Relaxed structures from a DFT study of Se on O's site in Nb2O5 (C2/c)

They can include metastable forms and reference structures, such as a clean host or a free molecule. Learned potentials proposed many of the starting structures, and made any amorphous part.

A periodic cell (Nb48O119Se), relaxed in r2SCAN:
168
Lattice="-12.7944 0 -0.0595 -3.5454 7.3394 -10.813 -3.5454 -7.3394 -10.813" pbc="T T T"
O -17.434 -0.345 -20.984
O -7.43 0.491 -20.227
O -10.266 -0.385 -19.642
O -12.775 0.281 -19.142
O -15.624 -0.26 -18.768
O -11.773 -2.094 -18.263
O -18.137 0.369 -18.303
Nb -10.002 -1.217 -17.584
O -8.2 -0.597 -17.64
Nb -16.367 1.289 -17.605
Nb -12.789 1.251 -17.598
O -14.568 1.988 -17.604
Nb -6.36 -1.179 -17.55
O -17.349 -2.081 -16.953
O -17.398 2.856 -17.025
O -10.973 0.365 -16.927
Se -7.394 1.889 -16.724
O -13.498 -0.292 -16.454
O -7.083 -2.756 -16.415
O -16.388 0.297 -16.068
O -9.95 -2.182 -16.04
O -10.02 2.742 -16.043
O -12.46 -2.813 -15.555
O -12.518 2.08 -15.55
O -6.072 -0.519 -15.437
Nb -17.129 3.584 -14.954
O -8.864 -4.432 -14.858
Nb -10.652 -3.717 -14.875
Nb -7.07 -3.712 -14.87
O -15.255 -2.006 -14.908
Nb -17.042 -1.272 -14.885
Nb -13.479 -1.271 -14.909
Nb -10.696 1.198 -14.88
O -15.314 2.923 -14.945
Nb -13.523 3.64 -14.922
O -8.965 0.355 -14.751
Nb -7.138 0.945 -14.63
O -11.694 4.543 -14.253
O -5.256 -2.838 -14.184
O -11.704 -0.361 -14.226
O -5.308 2.048 -14.187
O -14.197 -4.606 -13.76
O -14.21 0.3 -13.769
O -7.775 -2.16 -13.689
O -7.822 2.648 -13.659
O -14.22 5.18 -13.748
O -17.041 -5.193 -13.369
O -17.037 -0.281 -13.352
O -17.089 4.603 -13.434
O -10.65 -2.717 -13.349
O -10.677 2.182 -13.347
O -13.174 -2.076 -12.862
O -13.179 2.843 -12.881
O -6.787 5.238 -12.867
O -6.773 -4.542 -12.82
O -6.754 0.315 -12.679
Nb -11.375 -6.069 -12.189
Nb -7.806 -6.084 -12.197
O -9.588 -5.348 -12.192
Nb -14.187 -3.625 -12.223
Nb -4.958 -3.643 -12.156
O -15.976 -2.902 -12.207
Nb -11.367 -1.167 -12.194
Nb -14.172 1.29 -12.241
O -15.96 2.02 -12.208
Nb -11.372 3.747 -12.205
Nb -7.801 3.7 -12.181
O -9.582 4.449 -12.204
Nb -4.983 6.134 -12.188
Nb -14.208 6.166 -12.213
Nb -7.816 -1.269 -12.093
O -9.573 -0.472 -12.131
Nb -4.931 1.27 -12.118
O -12.382 0.386 -11.557
O -12.389 -4.52 -11.542
O -5.976 -2.112 -11.464
O -5.983 2.804 -11.509
O -12.403 5.274 -11.545
O -14.903 -5.185 -11.089
O -14.911 -0.251 -11.103
O -8.536 -2.779 -11.004
O -8.511 2.164 -11.005
O -14.92 4.635 -11.04
O -8.529 7.052 -11.035
O -11.365 -7.05 -10.654
O -11.362 -2.16 -10.661
O -11.355 2.755 -10.672
O -4.962 -4.642 -10.632
O -4.932 0.283 -10.583
O -4.972 5.168 -10.641
O -13.875 -2.779 -10.18
O -13.876 2.106 -10.177
O -7.507 -5.273 -10.144
O -7.473 -0.388 -10.094
O -7.496 4.524 -10.144
Nb -14.869 -1.202 -9.558
Nb -5.697 -6.192 -9.49
Nb -14.893 -6.127 -9.528
O -10.308 -4.444 -9.478
Nb -12.087 -3.683 -9.493
O -10.287 0.463 -9.49
Nb -12.059 1.221 -9.506
Nb -8.497 1.172 -9.478
O -3.891 2.915 -9.457
Nb -14.898 3.635 -9.514
Nb -5.687 3.619 -9.471
O -10.31 5.353 -9.495
Nb -12.093 6.093 -9.485
Nb -8.523 6.066 -9.503
Nb -8.521 -3.758 -9.445
O -3.85 -1.962 -9.441
Nb -5.659 -1.27 -9.438
O -13.094 -5.24 -8.852
O -13.074 -0.32 -8.878
O -6.719 -2.808 -8.809
O -6.698 2.07 -8.815
O -13.101 4.543 -8.841
O -2.763 -4.457 -8.431
O -9.234 -2.162 -8.335
O -2.817 0.331 -8.326
O -9.226 2.714 -8.319
O -2.808 5.172 -8.263
O -5.758 -5.157 -7.988
O -12.068 -2.692 -7.964
O -12.061 2.188 -7.96
O -5.665 -0.275 -7.915
O -5.722 4.573 -7.932
O -14.529 -1.934 -7.513
O -14.586 2.821 -7.467
O -8.227 -4.519 -7.431
O -8.184 0.366 -7.434
Nb -2.818 -3.427 -6.923
O -4.646 -2.796 -6.861
Nb -6.409 -3.611 -6.783
Nb -9.21 -1.175 -6.802
Nb -12.745 -1.134 -6.777
O -10.97 -0.401 -6.796
Nb -6.389 1.275 -6.761
Nb -2.816 1.281 -6.769
O -4.605 1.999 -6.757
Nb -12.79 3.717 -6.786
Nb -9.233 3.694 -6.783
O -11.004 4.444 -6.789
O -13.804 0.393 -6.154
O -7.419 -2.078 -6.134
O -7.42 2.808 -6.112
O -9.951 -2.709 -5.64
O -3.536 -0.279 -5.623
O -9.948 2.162 -5.627
O -12.803 -2.152 -5.279
O -12.783 2.732 -5.252
O -6.387 0.283 -5.231
O -2.551 -2.815 -4.791
O -8.906 -0.359 -4.745
O -2.514 2.081 -4.708
O -5.328 -2 -4.094
Nb -7.114 -1.259 -4.068
Nb -3.547 -1.265 -4.086
O -11.722 0.447 -4.101
Nb -13.508 1.18 -4.101
Nb -9.938 1.175 -4.092
O -1.746 -0.364 -3.414
O -8.135 2.08 -3.422
O -4.269 0.276 -2.923
O -7.104 -0.283 -2.531
O -9.632 0.367 -2.051
O -12.455 -0.46 -1.41
O -2.458 0.344 -0.709

A periodic cell (Nb48O119Se, charge +2), relaxed in r2SCAN with forces of up to 0.16 eV/Å left:
168
Lattice="-12.7944 0 -0.0595 -3.5454 7.3394 -10.813 -3.5454 -7.3394 -10.813" pbc="T T T"
O -17.444 -0.342 -20.986
O -7.438 0.465 -20.253
O -10.271 -0.38 -19.638
O -12.78 0.291 -19.13
O -15.681 -0.263 -18.752
O -11.767 -2.081 -18.254
O -18.215 0.396 -18.267
Nb -9.985 -1.221 -17.587
Nb -6.366 -1.223 -17.598
O -8.183 -0.584 -17.635
Nb -12.781 1.249 -17.591
Nb -16.363 1.264 -17.618
O -14.575 1.987 -17.584
O -17.54 2.771 -16.974
O -17.358 -2.062 -16.947
O -10.936 0.393 -16.932
Se -7.736 1.975 -16.624
O -7.079 -2.73 -16.404
O -13.45 -0.246 -16.404
O -9.406 2.613 -16.212
O -16.363 0.301 -16.069
O -9.95 -2.164 -16.028
O -12.334 2.191 -15.607
O -12.457 -2.796 -15.541
O -6.089 -0.363 -15.523
O -15.296 2.932 -14.96
Nb -10.646 -3.709 -14.867
Nb -7.067 -3.7 -14.86
O -15.259 -1.986 -14.902
Nb -17.035 -1.262 -14.912
Nb -13.477 -1.281 -14.883
Nb -10.698 1.168 -14.901
Nb -17.126 3.599 -14.939
Nb -13.519 3.673 -14.915
O -8.859 -4.412 -14.845
O -8.909 0.359 -14.73
Nb -7.108 0.848 -14.445
O -5.267 -2.79 -14.203
O -11.648 -0.33 -14.213
O -5.327 2.049 -14.171
O -11.682 4.572 -14.241
O -14.175 0.315 -13.777
O -14.201 5.186 -13.758
O -14.197 -4.596 -13.749
O -7.754 -2.107 -13.684
O -7.817 2.652 -13.669
O -17.042 -5.165 -13.379
O -17.086 -0.245 -13.385
O -10.632 2.237 -13.434
O -17.075 4.597 -13.422
O -10.642 -2.707 -13.335
O -13.164 -2.057 -12.866
O -13.145 2.837 -12.903
O -6.773 5.252 -12.865
O -6.777 -4.513 -12.821
O -6.781 0.344 -12.591
Nb -11.378 -6.055 -12.171
Nb -7.811 -6.061 -12.196
O -9.592 -5.332 -12.179
Nb -14.192 -3.618 -12.212
O -15.973 -2.882 -12.211
Nb -11.343 -1.188 -12.161
Nb -14.121 1.287 -12.238
O -15.917 2.047 -12.214
Nb -7.794 3.711 -12.193
Nb -11.354 3.761 -12.216
O -9.568 4.466 -12.2
Nb -14.207 6.174 -12.21
Nb -4.986 6.151 -12.182
Nb -4.952 -3.635 -12.15
O -9.563 -0.463 -12.105
Nb -4.873 1.325 -12.123
Nb -7.837 -1.33 -12.026
O -12.369 0.377 -11.554
O -12.395 -4.506 -11.529
O -5.971 -2.092 -11.455
O -5.96 2.819 -11.52
O -12.388 5.278 -11.534
O -14.912 -5.157 -11.058
O -14.912 -0.248 -11.119
O -14.903 4.621 -11.067
O -8.556 -2.805 -10.987
O -8.493 2.173 -11.008
O -8.522 7.065 -11.031
O -11.339 2.732 -10.703
O -11.374 -7.034 -10.633
O -4.952 -4.636 -10.639
O -11.341 -2.163 -10.624
O -4.891 0.317 -10.582
O -4.97 5.184 -10.638
O -13.871 -2.767 -10.166
O -13.855 2.097 -10.183
O -7.513 -5.264 -10.135
O -7.468 -0.39 -10.075
O -7.489 4.528 -10.147
Nb -14.864 -1.174 -9.558
Nb -5.694 -6.197 -9.502
Nb -14.913 -6.14 -9.519
O -10.331 -4.47 -9.462
Nb -12.125 -3.679 -9.479
Nb -5.611 -1.191 -9.473
O -10.271 0.463 -9.473
Nb -12.036 1.226 -9.501
Nb -8.485 1.189 -9.478
O -3.887 2.908 -9.479
Nb -14.89 3.621 -9.54
Nb -5.676 3.628 -9.472
O -10.31 5.369 -9.476
Nb -12.09 6.088 -9.494
Nb -8.509 6.068 -9.507
Nb -8.57 -3.804 -9.411
O -3.838 -1.956 -9.437
O -13.066 -0.319 -8.869
O -13.102 4.545 -8.852
O -13.118 -5.238 -8.827
O -6.675 -2.797 -8.81
O -6.69 2.076 -8.811
O -2.79 -4.499 -8.363
O -9.201 -2.177 -8.308
O -2.81 0.354 -8.337
O -9.22 2.724 -8.316
O -2.82 5.167 -8.328
O -5.725 -5.137 -8.025
O -12.049 2.202 -7.96
O -12.092 -2.704 -7.945
O -5.648 -0.265 -7.909
O -5.706 4.576 -7.924
O -14.559 -1.926 -7.509
O -14.585 2.835 -7.472
O -8.194 -4.521 -7.432
O -8.173 0.365 -7.42
Nb -6.399 -3.481 -6.953
Nb -2.773 -3.444 -6.881
O -4.628 -2.79 -6.845
Nb -9.222 -1.151 -6.791
Nb -12.761 -1.125 -6.78
O -10.979 -0.396 -6.801
Nb -6.386 1.294 -6.755
Nb -2.817 1.292 -6.771
O -4.601 2.016 -6.753
Nb -12.788 3.72 -6.795
Nb -9.235 3.704 -6.782
O -11.005 4.461 -6.781
O -13.802 0.402 -6.15
O -7.419 -2.123 -6.088
O -7.415 2.824 -6.1
O -9.962 -2.687 -5.634
O -3.528 -0.269 -5.625
O -9.942 2.177 -5.618
O -12.824 -2.178 -5.298
O -12.782 2.745 -5.258
O -6.383 0.289 -5.229
O -2.547 -2.808 -4.762
O -8.9 -0.35 -4.748
O -2.514 2.103 -4.707
O -5.321 -1.982 -4.083
Nb -3.546 -1.241 -4.08
O -11.718 0.459 -4.105
Nb -13.504 1.192 -4.101
Nb -9.933 1.187 -4.085
Nb -7.101 -1.228 -4.045
O -1.737 -0.355 -3.411
O -8.131 2.094 -3.413
O -4.264 0.299 -2.923
O -7.09 -0.263 -2.505
O -9.627 0.374 -2.045
O -12.447 -0.459 -1.425
O -2.458 0.362 -0.715

A periodic cell (Nb48O119Se, charge +4), relaxed in r2SCAN:
168
Lattice="-12.7944 0 -0.0595 -3.5454 7.3394 -10.813 -3.5454 -7.3394 -10.813" pbc="T T T"
O -17.425 -0.335 -20.988
O -7.427 0.43 -20.238
O -10.239 -0.358 -19.634
O -12.79 0.299 -19.179
O -15.609 -0.256 -18.79
O -11.732 -2.07 -18.274
O -18.117 0.333 -18.318
Nb -6.291 -1.193 -17.617
Nb -9.915 -1.146 -17.604
Nb -12.789 1.219 -17.606
Nb -16.301 1.257 -17.621
O -14.557 2.025 -17.61
O -8.097 -0.426 -17.433
O -17.393 -2.151 -16.961
O -10.992 0.36 -16.974
O -17.439 2.762 -16.91
O -13.497 -0.291 -16.465
O -9.945 -2.178 -16.095
O -16.21 0.223 -16.127
O -7.196 -2.348 -16.005
O -9.855 2.672 -16.032
O -5.846 -0.267 -15.67
O -12.449 -2.797 -15.577
O -12.485 2.102 -15.573
Se -6.964 2.048 -15.068
Nb -16.942 -1.299 -14.954
Nb -16.937 3.794 -14.973
O -8.849 -4.416 -14.9
Nb -10.659 -3.698 -14.902
O -15.211 -2.07 -14.89
Nb -13.453 -1.246 -14.899
O -9.143 0.213 -14.94
Nb -10.783 1.264 -14.891
O -15.251 2.904 -14.92
Nb -13.477 3.711 -14.905
Nb -7.057 -3.819 -14.752
Nb -7.493 -0.598 -14.722
O -5.395 2.204 -14.282
O -5.304 -2.717 -14.151
O -11.739 -0.34 -14.219
O -11.664 4.54 -14.246
O -7.873 2.883 -13.86
O -14.241 0.293 -13.774
O -14.209 5.206 -13.757
O -14.205 -4.618 -13.75
O -7.905 -2.143 -13.577
O -17.037 -0.24 -13.461
O -17.064 -5.117 -13.413
O -10.651 -2.689 -13.384
O -17.008 4.657 -13.385
O -10.648 2.165 -13.326
O -13.175 -2.084 -12.865
O -6.848 0.1 -12.943
O -13.178 2.826 -12.872
O -6.793 -4.483 -12.833
O -6.762 5.275 -12.84
Nb -14.24 1.301 -12.257
O -16.064 1.974 -12.263
Nb -11.372 -6.065 -12.185
O -9.579 -5.331 -12.185
Nb -14.188 -3.644 -12.216
O -15.97 -2.864 -12.183
Nb -11.415 -1.183 -12.194
Nb -5.016 1.194 -12.204
Nb -11.383 3.743 -12.204
O -9.563 4.431 -12.202
Nb -14.2 6.198 -12.208
Nb -4.964 6.198 -12.164
Nb -7.82 -6.082 -12.142
Nb -4.936 -3.594 -12.133
O -9.603 -0.458 -12.117
Nb -7.781 3.775 -12.131
Nb -7.924 -1.266 -11.769
O -12.425 0.372 -11.563
O -6.036 2.752 -11.576
O -12.398 -4.519 -11.531
O -12.386 5.278 -11.55
O -6.008 -2.123 -11.41
O -14.945 -0.262 -11.112
O -8.518 2.157 -11.057
O -14.909 4.637 -11.065
O -14.936 -5.138 -11.03
O -8.586 -2.852 -10.964
O -8.518 7.056 -11.031
O -11.353 -7.047 -10.655
O -11.373 -2.164 -10.657
O -5.001 0.239 -10.663
O -11.364 2.756 -10.667
O -4.97 5.163 -10.659
O -4.943 -4.633 -10.628
O -13.878 -2.786 -10.166
O -13.893 2.082 -10.207
O -7.488 4.529 -10.201
O -7.484 -5.269 -10.114
O -7.502 -0.352 -10.069
Nb -14.889 -1.223 -9.577
Nb -12.064 1.203 -9.561
Nb -14.895 3.623 -9.552
Nb -5.645 -6.153 -9.462
Nb -14.903 -6.139 -9.508
Nb -12.095 -3.686 -9.487
O -10.289 0.474 -9.501
O -3.89 2.886 -9.5
Nb -5.645 3.639 -9.482
O -10.284 5.357 -9.505
Nb -12.077 6.081 -9.507
Nb -8.509 6.085 -9.477
O -10.304 -4.462 -9.442
O -3.861 -2.014 -9.4
Nb -5.626 -1.299 -9.408
Nb -8.54 1.306 -9.446
Nb -8.526 -3.827 -9.336
O -13.095 -0.351 -8.857
O -13.112 4.548 -8.862
O -13.116 -5.224 -8.826
O -6.677 -2.814 -8.763
O -6.702 2.113 -8.828
O -2.836 0.301 -8.354
O -9.198 -2.16 -8.328
O -9.251 2.778 -8.342
O -2.874 5.107 -8.279
O -2.839 -4.66 -8.18
O -12.075 -2.687 -7.96
O -12.067 2.16 -7.997
O -5.649 4.65 -7.964
O -5.664 -5.175 -7.915
O -5.642 -0.258 -7.911
O -14.58 -2.026 -7.519
O -14.584 2.801 -7.502
O -8.192 -4.542 -7.406
O -8.176 0.39 -7.447
Nb -12.705 -1.061 -6.869
Nb -2.683 -3.507 -6.772
Nb -9.145 -1.167 -6.801
O -10.95 -0.396 -6.795
Nb -6.373 1.298 -6.773
Nb -2.832 1.269 -6.816
O -4.588 2.051 -6.779
Nb -12.773 3.665 -6.839
Nb -9.223 3.759 -6.768
O -11.009 4.459 -6.815
Nb -6.335 -3.636 -6.746
O -4.546 -2.992 -6.643
O -13.799 0.39 -6.168
O -7.39 -2.097 -6.116
O -7.42 2.824 -6.135
O -9.939 -2.693 -5.645
O -3.534 -0.234 -5.617
O -9.937 2.188 -5.64
O -12.754 -2.116 -5.318
O -12.764 2.719 -5.282
O -6.38 0.31 -5.238
O -8.889 -0.348 -4.751
O -2.512 2.153 -4.765
O -2.479 -2.739 -4.728
O -5.304 -1.944 -4.08
Nb -7.09 -1.224 -4.072
Nb -3.532 -1.199 -4.07
O -11.701 0.455 -4.085
Nb -13.455 1.193 -4.108
Nb -9.906 1.199 -4.11
O -1.724 -0.32 -3.396
O -8.128 2.103 -3.43
O -4.239 0.328 -2.9
O -7.089 -0.264 -2.528
O -9.613 0.379 -2.051
O -12.432 -0.411 -1.398
O -2.444 0.383 -0.689

A periodic cell (Nb48O119Se, charge +1, atomic moments summing to 0.7 μB), relaxed in r2SCAN with forces of up to 0.15 eV/Å left:
168
Lattice="-12.7944 0 -0.0595 -3.5454 7.3394 -10.813 -3.5454 -7.3394 -10.813" pbc="T T T"
O -17.446 -0.344 -20.979
O -7.438 0.487 -20.234
O -10.273 -0.393 -19.644
O -12.783 0.281 -19.146
O -15.673 -0.271 -18.754
O -11.775 -2.098 -18.264
O -18.203 0.391 -18.262
Nb -10.002 -1.225 -17.587
Nb -6.365 -1.236 -17.583
O -8.194 -0.616 -17.635
Nb -12.792 1.235 -17.598
Nb -16.37 1.28 -17.605
O -14.577 1.978 -17.591
O -17.437 2.839 -17.009
O -17.359 -2.076 -16.947
O -10.973 0.362 -16.934
Se -7.434 1.863 -16.738
O -7.083 -2.758 -16.41
O -13.492 -0.291 -16.445
O -16.389 0.295 -16.063
O -9.905 2.707 -16.076
O -9.958 -2.186 -16.04
O -12.464 -2.816 -15.552
O -12.479 2.105 -15.559
O -6.103 -0.439 -15.468
Nb -10.653 -3.723 -14.876
Nb -7.071 -3.716 -14.859
O -15.257 -1.999 -14.888
Nb -17.028 -1.273 -14.895
Nb -13.467 -1.277 -14.902
Nb -10.711 1.21 -14.891
O -15.316 2.928 -14.946
Nb -17.141 3.577 -14.94
Nb -13.531 3.654 -14.919
O -8.864 -4.433 -14.848
O -8.941 0.367 -14.754
Nb -7.137 0.867 -14.493
O -5.264 -2.817 -14.195
O -11.689 -0.358 -14.231
O -5.316 2.037 -14.165
O -11.692 4.549 -14.247
O -14.197 -4.602 -13.755
O -14.199 0.307 -13.78
O -7.769 -2.147 -13.681
O -7.826 2.659 -13.706
O -14.216 5.185 -13.75
O -17.042 -5.183 -13.376
O -17.066 -0.274 -13.361
O -10.678 2.187 -13.361
O -17.091 4.597 -13.426
O -10.654 -2.721 -13.348
O -13.173 -2.072 -12.862
O -13.172 2.845 -12.883
O -6.79 5.234 -12.866
O -6.776 -4.538 -12.821
O -6.771 0.32 -12.634
Nb -11.38 -6.071 -12.18
Nb -7.812 -6.082 -12.195
O -9.595 -5.349 -12.189
Nb -14.187 -3.625 -12.217
Nb -4.952 -3.648 -12.153
O -15.975 -2.898 -12.203
Nb -11.359 -1.181 -12.188
Nb -14.146 1.279 -12.243
O -15.935 2.026 -12.193
Nb -7.8 3.69 -12.199
Nb -11.374 3.755 -12.203
O -9.575 4.441 -12.209
Nb -4.989 6.137 -12.187
Nb -14.215 6.169 -12.21
O -9.57 -0.476 -12.122
Nb -4.893 1.279 -12.099
Nb -7.839 -1.335 -12.042
O -12.376 0.38 -11.56
O -12.395 -4.521 -11.535
O -5.973 -2.115 -11.454
O -5.98 2.797 -11.519
O -12.402 5.278 -11.538
O -14.912 -5.179 -11.078
O -14.914 -0.261 -11.116
O -14.914 4.622 -11.055
O -8.56 -2.813 -10.997
O -8.501 2.156 -11.02
O -8.532 7.049 -11.037
O -11.36 -2.165 -10.652
O -11.354 2.749 -10.679
O -11.375 -7.046 -10.64
O -4.96 -4.644 -10.634
O -4.919 0.279 -10.57
O -4.978 5.169 -10.641
O -13.873 -2.777 -10.172
O -13.866 2.093 -10.179
O -7.501 4.515 -10.157
O -7.516 -5.276 -10.141
O -7.475 -0.398 -10.084
Nb -14.867 -1.192 -9.559
Nb -5.702 -6.196 -9.49
Nb -14.904 -6.126 -9.522
O -10.317 -4.451 -9.463
Nb -12.101 -3.683 -9.484
O -10.279 0.46 -9.486
Nb -12.047 1.216 -9.503
Nb -8.49 1.175 -9.485
O -3.896 2.908 -9.473
Nb -14.896 3.612 -9.537
Nb -5.69 3.618 -9.477
O -10.317 5.359 -9.489
Nb -12.1 6.088 -9.486
Nb -8.52 6.057 -9.509
Nb -8.536 -3.784 -9.41
O -3.843 -1.963 -9.415
Nb -5.651 -1.268 -9.432
O -13.068 -0.321 -8.881
O -13.107 4.537 -8.85
O -13.103 -5.246 -8.839
O -6.717 -2.807 -8.806
O -6.698 2.064 -8.818
O -2.762 -4.461 -8.406
O -9.235 -2.159 -8.332
O -2.812 0.349 -8.338
O -9.227 2.715 -8.327
O -2.82 5.162 -8.313
O -5.764 -5.152 -7.998
O -12.077 -2.697 -7.954
O -12.059 2.187 -7.957
O -5.662 -0.284 -7.902
O -5.727 4.563 -7.934
O -14.528 -1.914 -7.511
O -14.591 2.827 -7.471
O -8.232 -4.519 -7.428
O -8.184 0.369 -7.432
Nb -2.794 -3.415 -6.908
Nb -6.416 -3.589 -6.799
O -4.637 -2.828 -6.829
Nb -9.213 -1.164 -6.802
Nb -12.746 -1.133 -6.767
O -10.972 -0.396 -6.794
Nb -6.389 1.274 -6.76
Nb -2.818 1.282 -6.771
O -4.606 2.002 -6.756
Nb -12.79 3.71 -6.794
Nb -9.237 3.687 -6.788
O -11.009 4.444 -6.787
O -13.803 0.399 -6.152
O -7.427 -2.083 -6.121
O -7.423 2.807 -6.112
O -9.958 -2.701 -5.637
O -3.534 -0.283 -5.63
O -9.95 2.162 -5.626
O -12.812 -2.157 -5.275
O -12.785 2.736 -5.255
O -6.389 0.288 -5.225
O -2.555 -2.82 -4.779
O -8.905 -0.354 -4.741
O -2.516 2.085 -4.704
O -5.329 -1.993 -4.088
Nb -3.552 -1.258 -4.085
Nb -7.114 -1.249 -4.058
O -11.722 0.449 -4.102
Nb -13.507 1.179 -4.104
Nb -9.938 1.178 -4.088
O -1.746 -0.363 -3.413
O -8.136 2.079 -3.418
O -4.27 0.283 -2.926
O -7.105 -0.286 -2.515
O -9.636 0.368 -2.046
O -12.459 -0.459 -1.414
O -2.464 0.346 -0.71

A periodic cell (Nb48O119Se, charge +3, atomic moments summing to 0.8 μB), relaxed in r2SCAN with forces of up to 0.18 eV/Å left:
168
Lattice="-12.7944 0 -0.0595 -3.5454 7.3394 -10.813 -3.5454 -7.3394 -10.813" pbc="T T T"
O -17.448 -0.35 -20.991
O -7.447 0.443 -20.271
O -10.272 -0.379 -19.636
O -12.786 0.283 -19.127
O -15.68 -0.265 -18.755
O -18.216 0.386 -18.269
O -11.752 -2.08 -18.25
Nb -9.966 -1.206 -17.583
Nb -6.377 -1.22 -17.591
O -8.173 -0.444 -17.573
Nb -12.793 1.229 -17.581
Nb -16.367 1.252 -17.623
O -14.58 1.982 -17.582
O -17.568 2.757 -16.979
O -17.375 -2.052 -16.942
O -10.944 0.386 -16.929
Se -7.777 1.995 -16.549
O -7.108 -2.716 -16.404
O -13.46 -0.259 -16.401
O -9.404 2.565 -16.206
O -16.376 0.301 -16.065
O -9.95 -2.164 -16.039
O -12.34 2.178 -15.601
O -12.459 -2.799 -15.541
O -6.112 -0.362 -15.51
O -15.314 2.926 -14.967
Nb -10.651 -3.714 -14.868
Nb -7.068 -3.69 -14.858
O -15.272 -1.994 -14.895
Nb -17.043 -1.262 -14.908
Nb -13.49 -1.296 -14.876
Nb -10.729 1.152 -14.888
Nb -17.147 3.571 -14.948
Nb -13.531 3.67 -14.913
O -8.859 -4.399 -14.833
O -8.93 0.319 -14.743
Nb -7.146 0.759 -14.363
O -5.273 -2.792 -14.198
O -11.666 -0.346 -14.2
O -5.352 2.019 -14.16
O -11.688 4.562 -14.241
O -14.209 -4.605 -13.754
O -14.182 0.314 -13.781
O -14.21 5.176 -13.761
O -7.742 -2.062 -13.687
O -7.818 2.611 -13.688
O -17.058 -5.178 -13.376
O -17.099 -0.247 -13.378
O -10.631 2.22 -13.427
O -17.099 4.584 -13.442
O -10.646 -2.709 -13.336
O -13.172 -2.066 -12.862
O -13.142 2.832 -12.907
O -6.785 5.231 -12.872
O -6.792 -4.509 -12.815
O -6.79 0.326 -12.54
Nb -11.383 -6.061 -12.172
Nb -7.814 -6.072 -12.197
O -9.595 -5.345 -12.172
Nb -14.2 -3.631 -12.218
O -15.983 -2.894 -12.211
Nb -11.344 -1.2 -12.153
Nb -14.11 1.281 -12.241
O -15.908 2.064 -12.217
Nb -7.796 3.689 -12.205
Nb -11.357 3.76 -12.217
O -9.563 4.447 -12.207
Nb -4.995 6.146 -12.191
Nb -14.213 6.171 -12.213
Nb -4.957 -3.65 -12.147
O -9.566 -0.474 -12.092
Nb -4.853 1.35 -12.139
Nb -7.859 -1.385 -11.981
O -12.375 0.37 -11.55
O -12.407 -4.515 -11.531
O -5.962 2.817 -11.522
O -12.389 5.272 -11.535
O -5.975 -2.101 -11.445
O -14.922 -5.163 -11.052
O -14.931 -0.247 -11.136
O -14.907 4.622 -11.063
O -8.588 -2.853 -10.987
O -8.49 2.163 -11.013
O -8.524 7.059 -11.026
O -11.345 2.731 -10.703
O -4.975 5.176 -10.651
O -11.382 -7.043 -10.635
O -4.962 -4.641 -10.628
O -11.342 -2.174 -10.617
O -4.878 0.336 -10.581
O -13.883 -2.768 -10.167
O -13.862 2.099 -10.181
O -7.49 4.52 -10.156
O -7.513 -5.275 -10.117
O -7.479 -0.403 -10.066
Nb -14.871 -1.159 -9.571
Nb -14.92 -6.159 -9.523
Nb -5.691 -6.2 -9.493
O -10.36 -4.502 -9.462
Nb -12.155 -3.679 -9.481
Nb -5.591 -1.151 -9.502
O -10.274 0.47 -9.471
Nb -12.043 1.232 -9.498
Nb -8.491 1.192 -9.474
O -3.897 2.915 -9.479
Nb -14.896 3.624 -9.537
Nb -5.679 3.638 -9.465
O -10.31 5.362 -9.477
Nb -12.087 6.082 -9.497
Nb -8.507 6.059 -9.506
Nb -8.612 -3.848 -9.393
O -3.84 -1.962 -9.432
O -13.072 -0.322 -8.868
O -13.139 -5.24 -8.823
O -6.664 -2.807 -8.833
O -6.693 2.089 -8.806
O -13.114 4.55 -8.847
O -2.827 -4.53 -8.347
O -9.19 -2.203 -8.303
O -2.817 0.354 -8.34
O -9.22 2.729 -8.319
O -2.846 5.174 -8.318
O -5.679 -5.166 -7.984
O -12.057 2.204 -7.956
O -12.1 -2.709 -7.943
O -5.66 -0.276 -7.908
O -5.666 4.623 -7.93
O -14.565 -1.934 -7.529
O -14.595 2.839 -7.469
O -8.179 -4.538 -7.434
O -8.179 0.358 -7.424
Nb -6.41 -3.449 -7.031
Nb -2.761 -3.432 -6.902
O -4.632 -2.816 -6.832
Nb -9.221 -1.159 -6.789
Nb -12.759 -1.124 -6.781
O -10.977 -0.41 -6.798
Nb -6.393 1.286 -6.75
Nb -2.824 1.295 -6.772
O -4.609 2.009 -6.753
Nb -12.794 3.726 -6.793
Nb -9.233 3.711 -6.784
O -11.009 4.458 -6.778
O -13.809 0.399 -6.158
O -7.411 -2.134 -6.087
O -7.417 2.821 -6.1
O -9.961 -2.701 -5.637
O -3.53 -0.28 -5.63
O -9.94 2.176 -5.622
O -12.867 -2.191 -5.311
O -12.797 2.748 -5.258
O -6.389 0.285 -5.225
O -2.605 -2.865 -4.78
O -8.906 -0.362 -4.758
O -2.526 2.11 -4.711
O -5.329 -1.994 -4.081
Nb -3.558 -1.249 -4.086
O -11.727 0.459 -4.117
Nb -13.512 1.187 -4.107
Nb -9.938 1.183 -4.093
Nb -7.108 -1.236 -4.044
O -1.748 -0.368 -3.425
O -8.135 2.089 -3.414
O -4.272 0.288 -2.923
O -7.1 -0.272 -2.504
O -9.634 0.366 -2.05
O -12.454 -0.47 -1.438
O -2.464 0.355 -0.717
